{"formula": "LuInB2O6", "sg": "R-3, #148", "xc": "DD-RSH-CAM", "computed E_g [eV]": 7.5}
{"formula": "As2SSe2", "sg": "R-3m, #166", "case": "-1.5% (0001) biaxial strain", "xc": "r2SCAN+D3(BJ)", "frequency of the lowest Γ-point optical mode (negative values denote imaginary frequencies) [1/cm]": 61.45}
{"formula": "MgBi2O6", "sg": "P-31m, #162", "xc": "MS-PBEl", "formation energy [eV/atom]": -1.1}
{"formula": "K2SO4", "sg": "I4/mmm, #139", "xc": "DFT (LDA)", "remark": "doubtful: the gap is so narrow that the bands may be crossed or inverted", "computed direct gap E_g,dir [eV]": 1.360}
{"formula": "2H delafossite CuAlO2", "case": "-2.4% (11-20) biaxial strain", "xc": "DFT (r2SCAN)", "computed direct gap E_g,dir [eV]": 2.761}
{"formula": "Ta2HfSiC4", "sg": "P3m1, #156", "xc": "hybrid DFT (HSE06)", "frequency of the lowest Γ-point optical mode (negative values denote imaginary frequencies) [1/cm]": 47.31}
{"formula": "Ba3Sr2CaF6", "sg": "C2/m", "xc": "DFT (PBEsol)", "formation energy [eV/atom]": -2.9}
{"formula": "Ti3Zn2Ge", "sg": "P4/mmm, #123", "xc": "DFT (PBEsol)", "frequency of the lowest Γ-point optical mode (negative values denote imaginary frequencies) [1/cm]": 94.90}
{"formula": "CaIrCuZn", "sg": "R3m, #160", "xc": "MACE-MPA-0 (machine-learned potential)", "remark": "without LO-TO splitting", "ω_max(Γ) [1/cm]": 223}
{"formula": "AlSb", "sg": "P63/mmc", "case": "-1% biaxial strain in the (0001) plane", "xc": "DFT (LDA)", "cell volume per atom [Å³ per atom]": 23, "measured": "unstrained AlSb (F-43m): volume 28.86 Å³/atom (diffraction)"}
{"formula": "KVCl6", "sg": "F-43m, #216", "xc": "HSE12", "computed E_g [eV]": 2.4}
{"formula": "Al2In2P2AsSb", "sg": "P1, #1", "xc": "DFT (PBEsol)", "cell volume per atom [Å³ per atom]": 25}
{"formula": "AlB3Sb3As", "sg": "Cm", "xc": "DFT (PBEsol)", "cell volume per atom [Å³ per atom]": 19}
{"formula": "HfPb2", "sg": "P21/m, #11", "xc": "hybrid DFT (HSE06)", "computed E_g [eV]": 0.0}
{"formula": "Rb4HgP2", "sg": "R-3m, #166", "xc": "evGW0@r2SCAN", "computed direct gap E_g,dir [eV]": 1.904}
{"formula": "pirquitasite (Ag2ZnSnS4)", "sg": "I-4, #82", "xc": "SevenNet-0 (machine-learned potential)", "cell volume per atom [Å³ per atom]": 24}